DFT results

GGA-PBEsol run on InPtSr (space group No. 62), (010) facet, d_slab = 4.5 Å finished: computed band gap = 0.00 eV
HSE12s run on ZnPt₂SrGe, (100) thin film, approximately 9 Å thick, indexed in the ordered unit cell, with Ir on the outermost Pt sites finished: computed band gap = 0.00 eV
B3LYP run on BiCs₆SbTe₆ (space group No. 160) finished: computed band gap = 2.22 eV
HSE run on Al₅NiPt₃ (space group No. 156), (112̄0) facet, d_slab = 6.2 Å finished: computed band gap = 0.00 eV
HSE run on laurionite-type HPbOI, (010) facet, d_slab = 4.2 Å finished: computed band gap = 3.40 eV
vdW-DF-C09 run on Fe₆MgGe₄, (0001) thin film, approximately 13 Å thick, indexed in the ordered unit cell, with Pb on the outermost Ge sites finished: computed band gap = 0.00 eV
HSEsol run on LaOBr (space group No. 129), (100) facet, d_slab = 12.3 Å finished: computed band gap = 5.11 eV [lab value: bulk LaOBr (P4/nmm): optical gap = 5.35 eV (powder, diffuse reflectance edge)]
SCAN+rVV10 run on Al₂Ga₃P₄Sb (space group No. 160), (112̄0) facet, d_slab = 5.9 Å finished: computed band gap = 0.37 eV
r²SCAN run on Be₂LiNaAs₂ (space group No. 164), (112̄0) facet, d_slab = 5.7 Å finished: computed band gap = 1.55 eV
HSE run on La₄N₂SSe₂ (space group No. 12) finished: computed band gap = 1.65 eV
mTASK run on Fe₃Ta₂Zr (space group No. 123), (101) facet, d_slab = 11.6 Å finished: computed band gap = 0.00 eV
HISS run on SnGeSeTe (space group R3m), (010) surface, 4.2 Å film finished: computed band gap = 1.45 eV
HSE12 run on Sn₄Cu₂Ni (space group No. 12), (001) facet, d_slab = 5.1 Å finished: computed band gap = 0.00 eV
N12-SX run on Y₂RbCsSe₄ (space group No. 187), (112̄0) facet, d_slab = 10.4 Å finished: computed band gap = 2.75 eV
HSE run on Sn₂In₂Cu (space group No. 15), (110) facet, d_slab = 11.2 Å finished: computed band gap = 0.00 eV
HSEsol run on Mg₄SeTe₃ (space group No. 160) finished: computed band gap = 2.71 eV
HSEsol+SOC run on Sc2HfCu (space group P4/mmm) finished: computed band gap = 0.00 eV
HISS run on Rb2Cd2OSe2 (space group C2/m) finished: computed band gap = 2.78 eV
HSE run on NiBaO₂ (space group No. 152) finished: computed band gap = 2.51 eV
HSE run on NiCu2 (space group P-3m1), (0001) surface, 18.4 Å film finished: computed band gap = 0.00 eV
HSE run on W₃Nb₂Ta (space group No. 123), (110) facet, d_slab = 4.5 Å finished: computed band gap = 0.00 eV
r²SCAN run on Cs2NbSeCl5 (space group I4mm), (100) surface, 10.9 Å film finished: computed band gap = 1.88 eV
r2SCAN+SOC run on AgPdF₄ (space group No. 14) (remark: doubtful: a missing or small moment may come from starting with too little spin, or none) finished: computed band gap = 0.00 eV
HISS run on Si7C (space group I-42m), (100) surface, 7.8 Å film finished: computed band gap = 0.39 eV
HISS run on MoSrO₄ (space group No. 14), (001) facet, d_slab = 7.0 Å finished: computed band gap = 6.35 eV
HSE run on V2SnO6 (space group Cm) finished: computed band gap = 2.20 eV
HSEsol run on WMoBaO₆ (space group No. 149) finished: computed band gap = 0.00 eV
r2SCAN+rVV10 run on CoHfSi (space group No. 139), (100) facet, d_slab = 7.4 Å finished: computed band gap = 0.00 eV
HSE run on Ga₅As₄Sb (space group No. 119), (100) facet, d_slab = 4.1 Å finished: computed band gap = 1.66 eV
PBEsol+D3 run on Mg₂SrO₃ (space group No. 71), (010) facet, d_slab = 8.3 Å finished: computed band gap = 2.93 eV
r²SCAN run on In₆PtSr₂ (space group No. 164), (101̄0) facet, d_slab = 17.1 Å finished: computed band gap = 0.00 eV
HSE12 run on PbI2 (space group P3m1), sheet, 2 layers finished: computed band gap = 3.42 eV [lab value: PbI2 (R-3m): band gap = 2.8 eV (film, 2 layers, scanning tunnelling spectroscopy)]